Calculations on the (100) surface of CdZn3O4 in I-42m (9.4 Å film) with DFT (PBEsol) yield a conduction band minimum below the vacuum level of 6.05 eV.

Calculations on a neutral V_S center (site 1 of 5) in rhombohedral Hg2Zn6S5Se3 in R3m (relative to the pure elements, supercell of 48 atoms) with HSE06 hybrid DFT yield an energy of formation of 1.31 eV.

With DFT (PBEsol), we obtain for Sc2AsSe in R-3m an electronic density of states near the Fermi level (within about 0.4 eV) of 0.403 states/eV per atom.

Calculations on tetragonal Fe13Ir3 in P4/mmm with DFT (PBEsol) yield an atomic volume of 11.9 A^3/atom.

Calculations on orthorhombic Y4Pd3Ge in Pmm2 with r2SCAN meta-GGA yield a cell parameter a of 3.900 Å, a b lattice parameter of 4.339 Å and a lattice parameter c of 10.71 Å.

Calculations on a neutral V_Li center in tetragonal RbLiCdS2 in I-4m2 (relative to the pure elements, supercell of 25 atoms) with SCAN+rVV10 (remark: doubtful: it includes the strain energy of another functional's geometry) yield an energy of formation of 3.40 eV.

With HSE03, we obtain for a Sn_Ta center in β-Li3TaO4 in C2/c (1 of 4 replaced) a calculated largest gap near E_F of 4.662 eV, a calculated electronic gap between occupied and empty levels of 0.428 eV, a net magnetic moment of the simulation cell (spin only) of 1 Bohr magnetons and a maximum site-projected spin moment of 0.462 Bohr magnetons. When undoped Li3TaO4 (C2/c) is measured, the smallest direct gap is 4.85 eV (diffuse reflectance).

Calculations on MgHf2O5 in Cmcm with r2SCAN meta-GGA yield an enthalpy of formation of -3.67 eV atom⁻¹.

With DFT (PBEsol), we obtain for a thin film exposing the (10-10) face of MgRh2 (thickness ≈ 13 Å, Cd substituted for the outermost Mg) an electronic density of states near the Fermi level (within about 0.2 eV) of 0.918 states/eV per atom.

With DFT-LDA, we obtain for monoclinic Cd2Hg3SeTe4 in C2 (remark: doubtful: it includes the strain energy of another functional's geometry) an enthalpy of formation of -0.24 eV atom⁻¹.

Calculations on a neutral V_Si center in tetragonal HfTa2Si2 in P4/mbm (relative to the pure elements, supercell of 40 atoms) with r2SCAN+SOC yield an energy of formation of 2.68 eV.

With DFT (PBEsol), we obtain for a neutral Ge_V center in tetragonal TaVGe in P4/nmm (24-atom supercell) an electronic density of states near the Fermi level (within about 0.4 eV) of 0.566 states/eV per atom.

With vdW-DF, we obtain for a Hf_Lu center in orthorhombic LuPtAl in Pnma (1 of 8 replaced) an electronic density of states near the Fermi level (within about 0.4 eV) of 0.497 states/eV per atom.

With HSE06 hybrid DFT, we obtain for a P_C center in hexagonal Nb4ZnAlC2 in P-6m2 (1 of 8 replaced) an electronic density of states near the Fermi level (within about 0.4 eV) of 0.383 states/eV per atom.

With r2SCAN meta-GGA, we obtain for a S_O center in triclinic WTlOBr4 in P-1 (1 of 4 replaced) an electronic density of states near the Fermi level (within about 0.4 eV) of 0.456 states/eV per atom.

With r2SCAN meta-GGA, we obtain for orthorhombic HfAuN in Pmmn an atomic volume of 16.0 A^3/atom.

Calculations on hexagonal Ti5Sn3 in P63/mcm with HISS yield an electronic density of states near the Fermi level (within about 0.4 eV) of 0.443 states/eV per atom.

With DFT (PBEsol), we obtain for the (110) tetragonal Ir2Ni surface in I4/mmm (film thickness 9.5 Å) a work function φ of 5.46 eV.

Calculations on the (110) tetragonal RbK2H2F surface in I4/mmm (film thickness 11.2 Å) with DFT (PBEsol) yield a conduction band minimum below the vacuum level of 0.71 eV.

Calculations on a S_P center in tetragonal La2Pd5P2 in P4/mmm (1 of 8 replaced) with SG4 yield an electronic density of states near the Fermi level (within about 0.4 eV) of 0.354 states/eV per atom.

Calculations on Nb15Rh in Pm-3m with r2SCAN meta-GGA yield an electronic density of states near the Fermi level (within about 0.4 eV) of 1.121 states/eV per atom.

With r2SCAN+rVV10, we obtain for an In_Ge center (site 2 of 3) in monoclinic Ge3Sb2Se3Te3 in Cm (1 of 9 replaced) a cell parameter a of 7.056 Å, a b lattice parameter of 4.074 Å, a lattice parameter c of 20.94 Å, a ⟨d_NN⟩ (dopant site, 3-fold coordination) of 2.727 Å and a volumetric strain based on volume per atom of 0.466 %.

Calculations on a Na_Ca center (site 1 of 3) in monoclinic SrCa5O6 in C2/m (1 of 15 replaced) with DD-RSH-CAM yield a calculated largest gap near E_F of 4.965 eV, a calculated electronic gap between occupied and empty levels of 1.619 eV and a maximum site-projected spin moment of 0.510 Bohr magnetons.

With r2SCAN meta-GGA, we obtain for YPdBC in P4/nmm a cell parameter a of 3.739 Å, a lattice parameter c of 7.769 Å, a theoretical density of 6.672 g/cm3, a mean NN distance of 1.896 Å and a shortest interatomic distance of 1.467 Å.

Calculations on the (010) orthorhombic Ag3AuS2 surface in Ibam (film thickness 12.7 Å) with HSE06 hybrid DFT yield an E_vac − E_VBM of 5.32 eV.

With SevenNet-0 (machine-learned potential), we obtain for orthorhombic Mg3Pd2Au4Zn3 in Imm2 (remark: doubtful: it relaxed to a cell whose proportions differ from the given one's by over 8%) a Debye temperature (elastic) of 132.4 K.

With DFT (PBEsol), we obtain for the (110) tetragonal RuIr4Co3 surface in P4/mmm (film thickness 9.3 Å) (remark: doubtful) an electronic density of states near the Fermi level (within about 0.2 eV) of 1.405 states/eV per atom, a spin polarization near E_F of -10.84 % and a maximum site-projected spin moment of 1.420 Bohr magnetons.

Calculations on a neutral As_In center (site 1 of 3) in tetragonal In5Al2As7 in I-4m2 (28-atom supercell) with LC-ωPBE yield a calculated largest gap near E_F of 4.020 eV and a calculated electronic gap between occupied and empty levels of 4.020 eV.

With PET-OMat-S (machine-learned potential), we obtain for monoclinic WNi3Ru in Cm a bulk modulus K of 241 GPa.

Calculations on Ge8Ru2AsP7 in P1 (far pair) with SevenNet-0 (machine-learned potential) yield a defect pairing energy (negative when pairing is favourable) of 0.055 eV.

With r2SCAN+rVV10, we obtain for monoclinic HfZr3S6Se2 in Cm an enthalpy of formation of -1.80 eV atom⁻¹.

Calculations on the (001) surface of Sc2GeTe4 in P-1 (12.8 Å film) with PET-OMAD-S (machine-learned potential) yield a surface energy γ of 0.87 J/m2.